DFT results

AsAlNSb (P3m1); LDA; volume 19.8 Å³ per atom
Ba2SeH2 (I4/mmm), -1.6% uniaxial strain along [100]; HSE; volume 23.9 Å³ per atom
Mn2B3 (Cmcm), spins alternating (001) planes; GGA-PBEsol; volume 7.6 Å³ per atom
Pd2BiTe (P-6m2); MACE-MPA-0 (machine-learned potential); formation energy -0.38 eV per atom
PtPdTe3Se (P3m1); HSE; density of states within about 0.2 eV of the Fermi level 0.281 states/eV per atom
InY2Pd3 (P4/mmm); OFR2 (remark: doubtful: the k-mesh, or the interpolation on it, may be too coarse); density of states within about 0.2 eV of the Fermi level 0.524 states/eV per atom
V11Co (Immm); GGA-PBEsol; elastic Debye temperature 391.9 K
BaSrPdAg3Ga4 (I212121), +4.5% uniaxial strain along [001]; r²SCAN; volume 22.3 Å³ per atom
IrAsTe (Pmn21); GGA-PBEsol; shear modulus (Hill average) 82.59 GPa; Young's modulus (Hill average) 209.0 GPa; Poisson's ratio (Hill average) 0.265; longitudinal speed of sound in a polycrystal 4.907 km/s; transverse speed of sound in a polycrystal 2.774 km/s; elastic Debye temperature 336.4 K
ordered Mg0.25Zn0.75Se (P-4m2); HSE; formation energy -1.00 eV per atom
PtB (R-3m); rev-vdW-DF2; volume 11.6 Å³ per atom [lab value: PtB (P63/mmc): volume = 9.91 Å³/atom (diffraction)]
NaAg3HfTe4 (P-43m); GGA-PBEsol; density 6.115 g/cm³; mean distance to the nearest neighbour 2.768 Å; lattice constant a 6.551 Å; mean distance from the Te site to its 5 nearest neighbours 2.813 Å